CoZr2NbS6 [P6322] by DFT (r2SCAN) → maximum local magnetic moment 2.06 μB, μ_0M_s 0.00 T, abs(P(EF)) 25 %, E(lowest non-FM order) − E(FM) 80 meV per magnetic atom
berlinite (AlPO4) [P3121] by DFT (r2SCAN) → V/N 13 Å³ per atom; vs measured: volume 12.86 Å³/atom (diffraction)
orthorhombic Zn2Ru5Se10S2 [Pmn21] by DFT (r2SCAN) → G 74 GPa, E 185 GPa
trigonal Cs2PbF6 [P-3m1] by r²SCAN+rVV10 → V/N 19 Å³ per atom
calcium carbonate-IIIb by DFT (r2SCAN) → total magnetic moment per atom 0.0 μ_B/atom
rhombohedral YCu3S3 [R-3] by DFT (PBE) → V/N 18 Å³ per atom
rhombohedral CsCrSe2 [R-3m] by r²SCAN+rVV10 → G 31 GPa, E 76 GPa
tetragonal KInI4 [I-42m] by DFT (r2SCAN) → V/N 49 Å³ per atom
monoclinic YNiF7 [P21] by DFT (r2SCAN) → crystal density 4.09 g/cm3, ΔE vs. competing phases -37 meV/atom, cohesive energy of the solid 4.56 eV/atom
triclinic LiGaB2O5 [P-1] by DFT (r2SCAN) → ΔHf -2.4 eV/atom
Li2MnCrO4 [C2/c] by r²SCAN+U → V/N 9 Å³ per atom
tetragonal ZnSiP2 (zinc silicon phosphide) [P-4m2] by HSEsol → V/N 19 Å³ per atom